{"formula": "VTi₂Si₃C₆", "sg": "P3m1, no. 156", "case": "uniaxially strained by -2% along [112̄0]", "xc": "DFT-PBEsol", "R(589 nm) [%]": 42.13, "n(589 nm)": 4.141, "extinction coefficient k at 589 nm": 1.482, "n(193 nm)": 1.929, "extinction coefficient k at 193 nm": 1.663}
{"formula": "Ni₂SiO₄", "sg": "Fd3̄m, no. 227", "xc": "DFT-HSE06", "remark": "doubtful: two programs disagree under PBEsol", "computed electronic band gap [eV]": 4.61}
{"formula": "In3S4", "sg": "Fd-3m", "xc": "HSE12s", "V/N [Å³/atom]": 23.8, "expt.": "volume 22.02 Å³/atom (diffraction)"}
{"formula": "PbGe₂Si₅", "sg": "Pmm2, no. 25", "xc": "TASK", "absorption edge at α = 10 μm⁻¹ [eV]": 2.153, "R(589 nm) [%]": 38.90, "n(589 nm)": 4.274, "extinction coefficient k at 589 nm": 0.405, "n(193 nm)": 1.246, "extinction coefficient k at 193 nm": 2.838}
{"formula": "SrLu₂HfO₆", "sg": "R3̄, no. 148", "case": "+1% biaxial strain parallel to (0001)", "xc": "DFT-HSE06", "a-axis lattice constant [Å]": 5.929, "lattice parameter c [Å]": 14.96, "volumetric mass density [g/cm³]": 7.788, "nearest-neighbor distance averaged over all atoms [Å]": 2.159, "shortest center-to-vertex distance in the Sr coordination polyhedron [Å]": 2.534, "maximum first-shell Sr–neighbour separation r_max [Å]": 2.534}
{"formula": "C9Fe3O9Te2", "sg": "P-1", "case": "at 0.5 GPa", "xc": "DFT-HSE06", "electron effective mass m* [m_0]": 4.59}
{"formula": "Pt₂Al₃", "sg": "P3̄m1, no. 164", "case": "uniaxially strained by +1% along [112̄0]", "xc": "DFT-r2SCAN", "a-axis lattice constant [Å]": 4.210, "lattice parameter c [Å]": 5.175, "volumetric mass density [g/cm³]": 9.783, "nearest-neighbor distance averaged over all atoms [Å]": 2.507, "shortest center-to-vertex distance in the Pt coordination polyhedron [Å]": 2.492, "maximum first-shell Pt–neighbour separation r_max [Å]": 2.990, "expt.": "unstrained Pt2Al3 (Ni2Al3 type, P-3m1): a = 4.207, c = 5.173 Å (powder XRD with LaB6 standard); unstrained Pt2Al3 (phase not stated): density 9.862 g/cm³ (phase stable below 1794 K, X-ray)"}
{"formula": "CuCNS", "sg": "P63mc", "case": "+1.12% shear strain between [0001] and [11-20]", "xc": "DD-r²SCANH", "computed minimum direct band gap [eV]": 4.205, "expt.": "CuCNS (rhombohedral beta-CuCNS, R3m): smallest direct gap 3.84 eV (film, UV-vis absorption)"}
{"formula": "Ba₃Sc₂Cu₂O₅S₂", "sg": "I4/mmm, no. 139", "case": "(110)-plane biaxial strain: +1%, cell clamped out of plane", "xc": "DFT-r2SCAN", "nearest-neighbor distance averaged over all atoms [Å]": 2.323, "shortest center-to-vertex distance in the Ba coordination polyhedron [Å]": 2.705, "maximum first-shell Ba–neighbour separation r_max [Å]": 3.090}
{"formula": "Co3Cu2AgSb6", "sg": "R-3", "xc": "PET-OMat-S (machine-learned potential)", "E_form [eV per atom]": -0.06}
{"formula": "HfCrPt6", "sg": "P4/mmm", "xc": "MACE-MPA-0 (machine-learned potential)", "G_H [GPa]": 94.72, "isotropic Young's modulus in the Voigt–Reuss–Hill (VRH) scheme [GPa]": 250.3, "C11 [GPa]": 335.7, "C12 [GPa]": 184.1, "C13 [GPa]": 184.2, "C33 [GPa]": 327.3}
{"formula": "Ir₂BiAsS₂", "sg": "P2₁, no. 4", "xc": "vdW-DF-C09", "electron effective mass m* [m_0]": 0.55}